First-principles data

At the LDA level, a 2D form of CrVP2Se8 (C2, #5) (1L nanosheet) (remark: doubtful: it includes the strain energy of another functional's geometry) shows a formation energy of -0.15 eV per atom.
At the PBE level, vacancy-ordered double perovskite rubidium hexachlorotitanate(IV) (Fm-3m, #225) shows a formation energy of -1.87 eV per atom. In the lab, Rb2TiCl6 (Fm-3m) shows a formation enthalpy of -1767 kJ/mol.
According to LDA, GaIn3Sb4 (P-43m, #215) has a formation energy of -0.10 eV per atom.
According to r2SCAN, YAlInN3 (P3m1) has a formation energy of -0.92 eV per atom.
At the PBEsol level, a sheet of In6Te3Se2S shows a formation energy of -0.37 eV per atom.
According to LDA, a 2D form of MoSeTe (Pmn21, #31) (1L nanosheet) (remark: doubtful: it includes the strain energy of another functional's geometry) has a formation energy of -0.36 eV per atom.
At the PBEsol level, NbInO3 (R3m, #160) shows a formation energy of -2.09 eV per atom.
According to LDA, SnGeSi6O16 (C2/m, #12) (remark: doubtful: it includes the strain energy of another functional's geometry) has a formation energy of -2.84 eV per atom.
At the PET-OMat-S (machine-learned potential) level, InGaNAs (Pmc21) shows a formation energy of -0.03 eV per atom.
At the PET-OMAD-S (machine-learned potential) level, Ag3LiSe2 (C2/m, #12) shows a formation energy of -0.31 eV per atom.
At the PBE level, rutile-type silicon(IV) oxide shows a formation energy of -2.59 eV per atom. Experimentally, it has a formation enthalpy of -874.4 kJ/mol (stishovite, 298 K).
According to r2SCAN, a 2D form of GaAlIn2Se4 has a formation energy of -0.64 eV per atom.
According to PET-OMat-S (machine-learned potential), Ni3Ga (Pm-3m) has a formation energy of -0.28 eV per atom.
According to r²SCAN+rVV10, GaRhTh (P-62m, #189) (remark: doubtful: it includes the strain energy of another functional's geometry) has a formation energy of -0.96 eV per atom.
At the PBE+D3(BJ) level, W2S3Te (Pmn21) shows a formation energy of -0.70 eV per atom.
At the LDA level, cerium tritelluride (Cmcm, #63) (remark: doubtful: it includes the strain energy of another functional's geometry) shows a formation energy of -0.94 eV per atom.
At the r²SCAN+D3(BJ) level, a sheet of In3Ga3S2Se4 (Cm) (1 layer) shows a formation energy of -0.63 eV per atom.
At the PBEsol level, Nb3AsP2 (Imm2) shows a formation energy of -0.99 eV per atom.
At the PBE level, NiBe3 (I4/mmm, #139) (remark: doubtful: it includes the strain energy of another functional's geometry) shows a formation energy of -0.28 eV per atom.
According to r2SCAN, rock-salt lanthanum monoarsenide (Fm-3m, #225) has a formation energy of -1.85 eV per atom. In the lab, LaAs (Fm-3m) shows a formation enthalpy of -73 kcal/mol (NaCl structure).
According to PBEsol, CdZn3MgO5 (Cm, #8) has a formation energy of -1.60 eV per atom.
According to PBE+D3(BJ), SnMo3Te8 (Pm, #6) has a formation energy of -0.13 eV per atom.
According to PBE, Bi2AuAgBa2 (P-6m2, #187) has a formation energy of -0.75 eV per atom.
At the BLYP level, zinc-blende gallium mononitride (F-43m, #216) shows a formation energy of -0.52 eV per atom. In the lab, GaN (P63mc) shows a formation enthalpy of -0.54 eV/atom.